Co2Ni2Cu in No. 166, -3% isotropic strain within the (0001) plane / PBEsol / mean density of states in a window of roughly ±0.2 eV centred on EF 1.027 states/eV per atom / near-EF spin polarization -67.20 % / largest atomic spin magnetic moment 1.571 μB / strain-induced change in total energy 31.82 meV atom⁻¹ / ⟨σ∥⟩ (tension positive) -17.55 GPa
SnSTe, sheet, on the lattice of MoSTe / revPBE+SOC (remark: doubtful) / vacuum work function 5.88 eV
ZnTe (zinc telluride), +0.75% isotropic strain within the (001) plane / PBEsol (remark: doubtful) / one-third of the trace of the high-frequency dielectric tensor 9.097 / long-wavelength index of refraction (isotropic average) 3.016 [lab value: unstrained ZnTe (F-43m): electronic permittivity 7.28; unstrained ZnTe (cubic, point group -43m, F-43m): refractive index 2.93 (single crystal, at 690 nm)]
Co3NiSi8 in No. 47, +3% [001] uniaxial strain, lateral dimensions fixed / LDA / mean density of states in a window of roughly ±0.4 eV centred on EF 0.303 states/eV per atom